Calculated properties

r2SCAN predicts that Co₇Al (space group No. 225) has an a of 7.086 Å, a volumetric mass density of 8.206 g/cc, a mean NN distance of 2.505 Å, a distance from aluminum to the closest atom in its first coordination shell of 2.505 Å and a maximum first-shell bond length around aluminum of 2.505 Å. r2SCAN predicts that SnGe₃Si₆ (space group No. 44) (biaxially strained by +3% in the (100) plane) has an a of 3.921 Å, a b lattice parameter of 4.085 Å, a c-axis length of 28.98 Å, a volumetric mass density of 3.614 g/cc, a mean NN distance of 2.440 Å and a distance from germanium to the closest atom in its first coordination shell of 2.425 Å. HSE06 gives HgZn4Te5 (space group I-4m2) (at 4 GPa) an a of 4.290 Å, a c-axis length of 30.50 Å, a volumetric mass density of 6.508 g/cc, a mean NN distance of 2.617 Å, a distance from mercury to the closest atom in its first coordination shell of 2.751 Å and a maximum first-shell bond length around mercury of 2.751 Å. In experiments on SrNiF6 (R-3m), a = 7.074, c = 6.656 Å (diffraction). HSE06 predicts that SrNiF₆ (space group No. 166) has an a of 7.180 Å, a c-axis length of 6.660 Å, a volumetric mass density of 4.361 g/cc, a mean NN distance of 1.877 Å, a distance from nickel to the closest atom in its first coordination shell of 1.764 Å and a maximum first-shell bond length around nickel of 1.764 Å. HSE06 predicts that HgZnS₂ (space group No. 33) (biaxially strained by +1% in the (001) plane) has an a of 6.983 Å, a b lattice parameter of 8.099 Å, a c-axis length of 6.513 Å, a volumetric mass density of 5.953 g/cc, a mean NN distance of 2.414 Å and a distance from zinc to the closest atom in its first coordination shell of 2.360 Å. r2SCAN predicts that Sn2GeSi5 (space group P-42m) has an a of 5.734 Å, a c-axis length of 5.781 Å, a volumetric mass density of 3.935 g/cc, a mean NN distance of 2.445 Å, a distance from tin to the closest atom in its first coordination shell of 2.564 Å and a maximum first-shell bond length around tin of 2.564 Å. When As2Se3 (P21/c) is measured, a = 4.284 Å (X-ray diffraction, on the paper's own axes). When unstrained As2Se3 (monoclinic, P21/c) is measured, the density is 4.85 g/cm³ (single crystal, 293 K). r2SCAN+D3(BJ) predicts that monoclinic arsenic(III) selenide (space group No. 14) (uniaxially strained by -1% along [001]) has an a of 4.359 Å, a b lattice parameter of 10.01 Å, a c-axis length of 12.65 Å, a volumetric mass density of 4.923 g/cc, a mean NN distance of 2.404 Å and a distance from arsenic to the closest atom in its first coordination shell of 2.390 Å. r2SCAN gives LaAg₂Al₂ (space group No. 139) (biaxially strained by -0.75% in the (110) plane) an a of 4.536 Å, a c-axis length of 10.39 Å, a volumetric mass density of 6.349 g/cc, a mean NN distance of 2.757 Å, a distance from silver to the closest atom in its first coordination shell of 2.624 Å and a maximum first-shell bond length around silver of 2.624 Å. r2SCAN predicts that Mg₅ZnO₆ (space group No. 155) (biaxially strained by -0.5% in the (0001) plane) has an a of 5.989 Å, a c-axis length of 12.67 Å, a volumetric mass density of 3.580 g/cc, a mean NN distance of 1.994 Å, a distance from magnesium to the closest atom in its first coordination shell of 1.992 Å and a maximum first-shell bond length around magnesium of 2.112 Å. r2SCAN+D3(BJ) predicts that Nb₃Te₂ (space group No. 139) (biaxially strained by -1% in the (001) plane) has an a of 3.457 Å, a c-axis length of 18.39 Å, a volumetric mass density of 8.067 g/cc, a mean NN distance of 2.867 Å, a distance from tellurium to the closest atom in its first coordination shell of 2.865 Å and a maximum first-shell bond length around tellurium of 3.007 Å. r2SCAN predicts that MgRhPdZn (space group No. 216) has an a of 6.101 Å, a volumetric mass density of 8.747 g/cc and a mean NN distance of 2.642 Å. r2SCAN gives TaNb₂Au₆ (space group No. 166) (P = 6 GPa) an a of 7.987 Å, a c-axis length of 8.165 Å, a volumetric mass density of 17.10 g/cc, a mean NN distance of 2.677 Å, a distance from gold to the closest atom in its first coordination shell of 2.660 Å and a maximum first-shell bond length around gold of 2.994 Å. r2SCAN gives Ba₂Zn₄AlGaSn₂ (space group No. 38) an a of 6.529 Å, a b lattice parameter of 6.565 Å, a c-axis length of 11.18 Å, a volumetric mass density of 6.034 g/cc and a mean NN distance of 2.830 Å. HSE06 predicts that BeCdSi₂As₄ (space group No. 82) has an a of 5.591 Å, a c-axis length of 10.93 Å, a volumetric mass density of 4.642 g/cc, a mean NN distance of 2.356 Å, a distance from silicon to the closest atom in its first coordination shell of 2.357 Å and a maximum first-shell bond length around silicon of 2.386 Å. r2SCAN predicts that Zr2CoNi (space group P21/m) (-1% biaxial strain in the (001) plane) has an a of 5.174 Å, a b lattice parameter of 3.993 Å, a c-axis length of 6.548 Å, a volumetric mass density of 7.712 g/cc, a mean NN distance of 2.614 Å and a distance from cobalt to the closest atom in its first coordination shell of 2.603 Å. r2SCAN+D3(BJ) predicts that Sn3S2Se4 (space group Cm) (+0.5% biaxial strain in the (001) plane) has an a of 13.99 Å, a b lattice parameter of 3.791 Å, a c-axis length of 8.942 Å, a volumetric mass density of 5.349 g/cc, a mean NN distance of 2.640 Å and a distance from sulfur to the closest atom in its first coordination shell of 2.579 Å.